{"compound": "monoclinic LiO₆RuSr₂", "space_group": "P2₁/c", "system": "potassium atom occupying a strontium lattice site, 1 in 8", "method": "PBEsol", "electronic density of states near the Fermi level (within about 0.4 eV) [states/eV per atom]": 0.457, "net spin magnetisation per cell [μB]": 0.000, "highest spin moment of any atom [μB]": 0.000}
{"compound": "trigonal Pd₇Rh₂", "space_group": "P3̄1m", "system": "neutral vacancy on the rhodium sublattice, 27-atom cell", "method": "PBEsol", "electronic density of states near the Fermi level (within about 0.4 eV) [states/eV per atom]": 1.704}
{"compound": "monoclinic FeNi", "space_group": "P2/m", "method": "MEAM (force field)", "volume per atom [Å3/atom]": 12, "experiment": "FeNi (P4/mmm): volume 11.49 Å³/atom (diffraction)"}
{"compound": "monoclinic C₂Hf₂Ti (001)", "space_group": "C2/m", "system": "17.6 Å film", "method": "PBEsol", "work function Φ [eV]": 2.9}
{"compound": "orthorhombic Mo₃S₆Se₂Ti", "space_group": "Pmm2", "system": "neutral vacancy on the sulfur sublattice (next to 2 Mo and 1 Ti), 24-atom cell, from the pure elements", "method": "LDA", "remark": "doubtful: it includes the strain energy of another functional's geometry", "defect formation enthalpy ΔH_f [eV]": 2.7}
{"compound": "rhombohedral Ni₃Sn₂Zr₂ (112̄0)", "space_group": "R3m", "system": "8.7 Å film", "method": "HISS", "remark": "doubtful: it includes the strain energy of another functional's geometry", "surface formation energy [J/m2]": 1.9}
{"compound": "Ga3Al2P2As3", "space_group": "Cm", "system": "neutral P vacancy (site 2 of 2), 30-atom cell", "method": "PBEsol", "computed max. energy gap near E_F [eV]": 0.345, "computed HOMO-LUMO energy gap ΔE_HL [eV]": 0.000}
{"compound": "Zr3CoBi", "space_group": "P21/m", "system": "(001) surface, 13.9 Å film", "method": "PBEsol", "electronic density of states near the Fermi level (within about 0.2 eV) [states/eV per atom]": 0.979}